Rb2(N3)Br (P4/mbm)
functional: an optimally tuned hybrid (PBE-based, with a spin-orbit correction)
theoretical excess of the least direct gap over the band gap, by the optimally tuned hybrid: 0.00 eV

Sr-Ir-Al compound SrIr2Al5 (Immm)
functional: r2SCAN meta-GGA
shear modulus: 45 GPa
Young's modulus: 109 GPa

ScHf (Pmma)
functional: r2SCAN meta-GGA
energy of formation: 0.04 eV/atom

gallium molybdenum oxide GaMoO4 (I41md)
functional: r²SCAN+U+rVV10 (on a learned potential's structures, which DFT didn't relax again where its forces were small, with any size correction from that potential's own relaxations)
migration barrier for O by vacancies along the easiest path: 1.05 eV

DyAlO3 (Pnma)
functional: r²SCAN+rVV10
density: 7.83 g/cm³
energy above competing phases: -26 meV/atom
measured: density 7.702 g/cm³ (perovskite, from unit-cell volume)

barium cadmium antimonide BaCdSb2 (Pnma), (410) surface
functional: r²SCAN+rVV10
surface energy: 0.57 J/m2

Ga2S2Te (I41md)
functional: r2SCAN meta-GGA
bulk modulus: 30 GPa

Zn5TeS4 (R3m), (11-23) surface
functional: r²SCAN+rVV10
surface energy: 0.63 J/m2

AgCu2PSe4 (I-42m)
functional: HSE06 hybrid DFT
theoretical least direct gap: 1.25 eV
theoretical band gap with spin-orbit coupling: 1.21 eV

Ca-Au-Ga compound Ca2Au3Ga5 (Ibam)
functional: r2SCAN meta-GGA
volume: 20.0 Å³/atom

CeCu3Al2 (Cmmm)
functional: r²SCAN, from the Fermi surface
mean plasma frequency: 3.69 eV

MoNiP (P-62m)
functional: r2SCAN meta-GGA
volume: 12.1 Å³/atom
measured: volume 12.24 Å³/atom (diffraction)

SrBiO3 (P21/c), interstitial Na
functional: r2SCAN meta-GGA
volume that one added Na atom takes up: 17.1 Å³
change of the cell's net moment with one Na atom added: 0.00 μB

H-type La2O7Si2 (P-1), interstitial carbon atom (C_{i})
functional: r2SCAN meta-GGA
volume that one added C atom takes up: 11.6 Å³
change of the cell's net moment with one C atom added: 0.00 μB

Ca-Ti compound CaTi63 (Fmm2)
functional: r2SCAN meta-GGA
density: 4.53 g/cm³
energy above competing phases: 55 meV/atom
cohesive energy: 4.59 eV/atom
states at Fermi level: 0.86 per eV per atom

AgCuGaInTe4 (I-4)
functional: r²SCAN+rVV10
shear modulus: 20 GPa
Young's modulus: 52 GPa

GaHgSbTe (R3m), interstitial hydrogen atom (H_{i})
functional: the study of a defect (r²SCAN+rVV10, against HSE06's band edges)
defect's formation energy in mid-gap, under the growth that favours it: 1.56 eV

NiGeSb (Pbca), (001) surface, no spin
functional: r²SCAN+rVV10
surface energy: 1.12 J/m2

Mo-Al compound MoAl (P4/nmm), (001) surface
functional: r2SCAN meta-GGA
work function: 3.70 eV

U-Ni-Pt compound UNi4Pt (F-43m)
functional: r2SCAN meta-GGA
energy of formation: -0.40 eV/atom

niobium antimonide Nb3Sb (Pm-3n), (211) surface
functional: GGA-PBEsol
surface energy: 2.22 J/m2

Mg8O32P8PrSr3 (P3)
functional: PBE0
remark: 4f levels left out
theoretical least direct gap: 2.51 eV

HfAu4 (Pnma)
functional: r2SCAN meta-GGA
shear modulus: 47 GPa
Young's modulus: 128 GPa

Cr3Si-type AsV3, (100) surface
functional: r2SCAN meta-GGA
surface energy: 2.52 J/m2